Simulation summary

[PBE] PbSn₂Si₅ [Pm]: density ρ = 4.583 g/cm3, avg. NN distance rNN = 2.510 angstrom, a-axis lattice constant = 7.306 angstrom, b = 4.206 angstrom, lattice parameter c = 7.327 angstrom, interaxial angle β in the conventional cell = 109.7 degrees
[PBE] VTiO₄ [Cm]: density ρ = 3.805 g/cm3, avg. NN distance rNN = 1.832 angstrom, a-axis lattice constant = 12.23 angstrom, b = 3.710 angstrom, lattice parameter c = 6.552 angstrom, interaxial angle β in the conventional cell = 107.1 degrees
[PBE+D3(BJ)] Sb4Se3S3 [C2/m]: density ρ = 5.437 g/cm3, avg. NN distance rNN = 2.728 angstrom, a-axis lattice constant = 18.70 angstrom, b = 3.950 angstrom, lattice parameter c = 6.826 angstrom, interaxial angle β in the conventional cell = 96.62 degrees
[PBE] Nb₃As₃I₂Br [Cm]: density ρ = 6.039 g/cm3, avg. NN distance rNN = 2.607 angstrom, a-axis lattice constant = 19.70 angstrom, b = 3.506 angstrom, lattice parameter c = 6.673 angstrom, interaxial angle β in the conventional cell = 92.42 degrees
[PBE+D3(BJ)] TiSe₂ [C2/m]: density ρ = 5.555 g/cm3, avg. NN distance rNN = 2.541 angstrom, average distance between Ti and its 6 nearest neighbours = 2.541 angstrom [expt.: TiSe2 (hexagonal, P-3m1): density = 5.26 g/cm³]
[PBEsol] Li₅NaSb₂ [P3m1]: density ρ = 2.981 g/cm3, avg. NN distance rNN = 2.763 angstrom, a-axis lattice constant = 4.725 angstrom, lattice parameter c = 8.676 angstrom, average distance between Na and its 9 nearest neighbours = 3.113 angstrom, average distance between Li and its 9 nearest neighbours = 2.985 angstrom
[r2SCAN] AlIn₅As₅P [Pmm2]: density ρ = 5.167 g/cm3, avg. NN distance rNN = 2.561 angstrom, a-axis lattice constant = 4.235 angstrom, b = 12.77 angstrom, lattice parameter c = 5.981 angstrom, average distance between P and its 4 nearest neighbours = 2.521 angstrom
[PBE] Ga₄As₃P [P4̄3m]: density ρ = 4.831 g/cm3, avg. NN distance rNN = 2.438 angstrom, a-axis lattice constant = 5.685 angstrom, average distance between As and its 4 nearest neighbours = 2.478 angstrom, average distance between P and its 4 nearest neighbours = 2.415 angstrom
[PBEsol] scheelite ZrGeO₄: density ρ = 6.060 g/cm3, avg. NN distance rNN = 1.840 angstrom, a-axis lattice constant = 4.868 angstrom, lattice parameter c = 10.54 angstrom, average distance between Zr and its 8 nearest neighbours = 2.198 angstrom [expt.: a = 4.87, c = 10.57 Å (scheelite type)]
[PBEsol] Si2N2O [Cmc21]: density ρ = 2.772 g/cm3, avg. NN distance rNN = 1.671 angstrom, a-axis lattice constant = 8.931 angstrom, b = 5.521 angstrom, lattice parameter c = 4.868 angstrom, average distance between Si and its 4 nearest neighbours = 1.706 angstrom [expt.: density = 2.81 g/cm³ (orthorhombic, theoretical density), a = 8.891, b = 5.478, c = 4.83 Å (diffraction, on the paper's own axes)]
[PBEsol] Sr₂BaNa₃P₃ [Amm2]: density ρ = 3.415 g/cm3, avg. NN distance rNN = 2.996 angstrom, a-axis lattice constant = 4.507 angstrom, b = 13.41 angstrom, lattice parameter c = 7.631 angstrom, average distance between Sr and its 11 nearest neighbours = 3.381 angstrom
[r2SCAN+D3(BJ)] VMo3S8 [Pm]: density ρ = 4.639 g/cm3, avg. NN distance rNN = 2.381 angstrom, a-axis lattice constant = 5.706 angstrom, b = 3.185 angstrom, lattice parameter c = 11.78 angstrom, interaxial angle β in the conventional cell = 95.62 degrees
[PBEsol] ScHf₃N₄ [Pm3̄m]: density ρ = 11.69 g/cm3, avg. NN distance rNN = 2.244 angstrom, a-axis lattice constant = 4.488 angstrom, average distance between Hf and its 6 nearest neighbours = 2.244 angstrom, average distance between Sc and its 6 nearest neighbours = 2.244 angstrom
[LDA] Pt2Ag2MgPb [Imm2]: density ρ = 12.79 g/cm3, avg. NN distance rNN = 2.780 angstrom, average distance between Pb and its 16 nearest neighbours = 3.179 angstrom, average distance between Mg and its 16 nearest neighbours = 3.177 angstrom
[r2SCAN] PbSnSi₄Ge₆ [Pm]: density ρ = 5.055 g/cm3, avg. NN distance rNN = 2.427 angstrom, a-axis lattice constant = 5.777 angstrom, b = 4.075 angstrom, lattice parameter c = 12.20 angstrom, interaxial angle β in the conventional cell = 90.00 degrees
[PBE] HfZrTiGeO8 [Pmmm]: density ρ = 6.193 g/cm3, avg. NN distance rNN = 1.984 angstrom, a-axis lattice constant = 3.103 angstrom, b = 6.642 angstrom, lattice parameter c = 6.743 angstrom, average distance between Hf and its 6 nearest neighbours = 2.079 angstrom
[PBEsol] Al₂InN₃ [Cmc2₁]: density ρ = 4.891 g/cm3, avg. NN distance rNN = 1.931 angstrom, a-axis lattice constant = 3.233 angstrom, b = 17.15 angstrom, lattice parameter c = 5.163 angstrom, average distance between In and its 4 nearest neighbours = 2.130 angstrom
[PBE] Li2Sb2SeS3 [Pm]: density ρ = 3.929 g/cm3, avg. NN distance rNN = 2.535 angstrom, a-axis lattice constant = 5.698 angstrom, b = 5.614 angstrom, lattice parameter c = 5.717 angstrom, interaxial angle β in the conventional cell = 92.06 degrees
[PBE] Ag₂PtIr [Pmm2]: density ρ = 15.47 g/cm3, avg. NN distance rNN = 2.758 angstrom, average distance between Ir and its 12 nearest neighbours = 2.839 angstrom, average distance between Pt and its 12 nearest neighbours = 2.843 angstrom
[r2SCAN+D3(BJ)] Te5Se [C2]: density ρ = 5.992 g/cm3, avg. NN distance rNN = 2.733 angstrom, a-axis lattice constant = 13.78 angstrom, b = 4.502 angstrom, lattice parameter c = 7.650 angstrom, interaxial angle β in the conventional cell = 123.1 degrees
[PBE] Au3AgCu2Sn2 [Pm]: density ρ = 12.10 g/cm3, avg. NN distance rNN = 2.801 angstrom, a-axis lattice constant = 5.348 angstrom, b = 4.609 angstrom, lattice parameter c = 5.939 angstrom, interaxial angle β in the conventional cell = 94.52 degrees
[PBE] Zr2GeSi3N8 [C2/m]: density ρ = 5.034 g/cm3, avg. NN distance rNN = 1.893 angstrom, a-axis lattice constant = 10.23 angstrom, b = 5.966 angstrom, lattice parameter c = 5.942 angstrom, interaxial angle β in the conventional cell = 124.8 degrees
[PBEsol] RhPt [P4/mmm]: density ρ = 17.37 g/cm3, avg. NN distance rNN = 2.719 angstrom, average distance between Pt and its 12 nearest neighbours = 2.721 angstrom, average distance between Rh and its 12 nearest neighbours = 2.721 angstrom
[PBE] SnHfO₄ [C2/m]: density ρ = 6.986 g/cm3, avg. NN distance rNN = 2.068 angstrom, a-axis lattice constant = 11.43 angstrom, b = 3.993 angstrom, lattice parameter c = 8.033 angstrom, interaxial angle β in the conventional cell = 110.5 degrees